Computed values

Compound, Space group, Functional, Remark, Result, experimental value
LaAl3(BO3)4, "R32, no. 155", r2SCAN, -, volumetric mass density 4.06 g/cm^3; energy above the convex hull of competing phases -3 meV/atom; E_coh 6.74 eV atom⁻¹, -
BaMgAsH, "Pmn21, no. 31", "G₀W₀@r²SCAN, before the exciton", -, one-shot GW bandgap before subtracting the exciton binding energy 2.72 eV, -
KCu2F6, "Ima2, no. 46", r²SCAN+rVV10, -, formation energy from the elements -2.11 eV atom⁻¹, -
Y3ThPSe5, P21/m, r²SCAN+rVV10, the crystal is unstable, energy to release solid Se 1.42 eV per Se atom, -
TlI7, "Pbam, no. 55", r²SCAN+rVV10, -, formation energy from the elements -0.17 eV atom⁻¹, -
monoclinic barium bismuthate, "C2/m, no. 12", r²SCAN+rVV10, -, magnetization M 0.00 μB/atom, -
VRhAs, "Pnma, no. 62", r2SCAN, -, max. atomic moment 1.98 μB; magnetic polarization J 0.00 T; FM stabilisation energy against the most favourable competing order -179 meV per magnetic atom, -
TlGaTe2, Pnma, r2SCAN, -, calculated band gap 1.24 eV, TlGaTe2 (I4/mcm): band gap = 1.2 eV (indirect)
CaHI (calcium hydride iodide), "P4/nmm, no. 129", DD-RSH-CAM with spin-orbit coupling, -, offset of the lowest direct gap above the band gap calculated with DD-RSH-CAM 0.53 eV, -
CaNi3B2, "P6422, no. 181", r2SCAN, -, formation energy from the elements -0.36 eV atom⁻¹, -
RbLu2F7, Imma, r²SCAN+rVV10, -, magnetization M 0.00 μB/atom, -
Lu2Ge2O7 (lutetium pyrogermanate), "P41212, no. 92", r2SCAN, -, atomic volume 12.6 Å3/atom, volume = 12.43 Å³/atom (diffraction)
Sr(N3)2, I422, DD-RSH-CAM with spin-orbit coupling, -, calculated band gap 7.16 eV, -
layered perovskite K2SrTa2O7, -, PBE, -, calculated E_g (direct) 2.59 eV, -
Sm3Lu3MoTe2, P-62m, r2SCAN, 4f moments left out, magnetization M 0.00 μB/atom, -
EuOs4B4, P42/nmc, PBE, -, rigidity modulus 87 GPa; modulus of elasticity 233 GPa, -
CaBiO2Br, "I4mm, no. 107", an optimally tuned hybrid with spin-orbit coupling, -, calculated band gap 3.99 eV, -
BeSiO3, "C2221, no. 20", r2SCAN, -, volumetric mass density 3.04 g/cm^3; energy above the convex hull of competing phases 141 meV/atom; E_coh 6.27 eV atom⁻¹, -
Ca4Pd3, P6/mmm, r2SCAN, -, atomic volume 23.7 Å3/atom, -
CsNaCu6S4, Cmcm, r2SCAN, -, magnetization M 0.00 μB/atom, -
UOI, "P4/nmm, no. 129", r²SCAN+D4, -, volumetric mass density 8.32 g/cm^3, -
NaFe3Ge2O8, "Pmna, no. 53", r²SCAN+U, -, volumetric mass density 5.14 g/cm^3; energy above the convex hull of competing phases 22 meV/atom, -
Fe7As, "Im-3m, no. 229", r2SCAN, -, formation energy from the elements -0.03 eV atom⁻¹, -
CdI2 (cadmium iodide), "P-3m1, no. 164", PBE, -, atomic volume 42.2 Å3/atom, CdI2 (P3m1): volume = 35.47 Å³/atom (diffraction)